{"compound": "alpha-MoO₃", "space_group": "Pnma, orthorhombic", "measured": "band gap = 2.8 eV (powder, diffuse reflectance)", "method": "HSE06@PBE", "calculated band gap [eV]": 3.34}
{"compound": "SnSiO4", "space_group": "Cmmm", "system": "(010) surface, 16.1 Å film", "method": "GGA-PBE", "ionization energy [eV]": 7.09}
{"compound": "TiPtSi", "space_group": "Pnma", "system": "neutral Ti-on-Pt antisite, 24-atom cell", "method": "r²SCAN", "calculated gap between filled and empty levels [eV]": 0.000}
{"compound": "triclinic ordered Ba₀.₂₅Sr₀.₇₅SnO₂", "space_group": "P1, triclinic", "method": "SevenNet-l3i5+D3(BJ) (machine-learned potential)", "bulk modulus [GPa]": 47}